Calculated properties

TaIrNiAl [P4mm] | GGA-PBEsol | density: 13.91 g/cm³ | mean distance to the nearest neighbour: 2.556 Å | lattice constant a: 2.854 Å | lattice constant c: 6.725 Å | mean distance from the Ir site to its 14 nearest neighbours: 2.822 Å
fluorite CaF2, +2% equibiaxial strain in (111), other strain components zero | HSE06@PBE | computed band gap: 9.24 eV [observed: unstrained CaF2 (Fm-3m): band gap 12.0 eV (approximate value)]
InGaP2 [P3m1] | PET-OMAD-S (machine-learned potential) | formation energy: -0.27 eV/atom
BeTe [F-43m], under 1 GPa | GGA-PBEsol | lattice constant a: 5.582 Å | density: 5.216 g/cm³ | mean distance to the nearest neighbour: 2.417 Å | shortest distance from Te to its first shell of neighbours: 2.417 Å | longest distance from Te to its first shell of neighbours: 2.417 Å | change in volume: -1.586 % [observed: BeTe (zincblende, F-43m) at ambient pressure: a = 5.63 Å, density 5.09 g/cm³ (calculated density)]
cubic Nb3Sn, +1.5% equibiaxial strain in (001), other strain components zero | r²SCAN | density of states within about 0.2 eV of the Fermi level: 1.280 states/eV per atom | mean in-plane stress, positive in tension: 4.748 GPa
rock salt SrO, under 12 GPa | PBE0@PBE | computed smallest direct gap: 5.686 eV [observed: SrO (NaCl type, Fm-3m) at ambient pressure: smallest direct gap 5.79 eV (single crystal, 2 K, direct gap at X point)]
xenotime YPO4 | GGA-PBEsol (remark: without LO-TO splitting) | highest zone-center phonon: 1031 cm-1 [observed: highest zone-centre phonon 1056 cm⁻¹ (295 K, micro-Raman)]
TaCoCuAl [P4mm] | GGA-PBEsol | elastic constant C13: 148.3 GPa | elastic constant C33: 257.7 GPa | elastic constant C44: 132.2 GPa | Drude plasma energy (mean over directions): 4.610 eV | Drude plasma energy (in the basal plane): 5.229 eV | Drude plasma energy (along c): 3.011 eV
perovskite MgCNi3 | GGA-PBE | density of states within about 0.2 eV of the Fermi level: 0.869 states/eV per atom
2H-SiC, under 3 GPa | GGA-PBE | volume: 10.4 Å³/atom [observed: SiC (P63mc) at ambient pressure: volume 10.34 Å³/atom (diffraction)]
GeS [P-6m2] | r²SCAN | computed band gap: 0.00 eV [observed: GeS (Pnma): band gap 1.8 eV (300 K)]
Hf4C3N [Pm-3m] | GGA-PBEsol | shear modulus (Hill average): 206.4 GPa | Young's modulus (Hill average): 491.4 GPa | highest zone-centre vibration of the computed cell: 595.3 cm⁻¹ | energy of mixing from HfC and HfN in the Fm-3m structure: -51.36 meV/atom | Poisson's ratio (Hill average): 0.191 | longitudinal speed of sound in a polycrystal: 6.399 km/s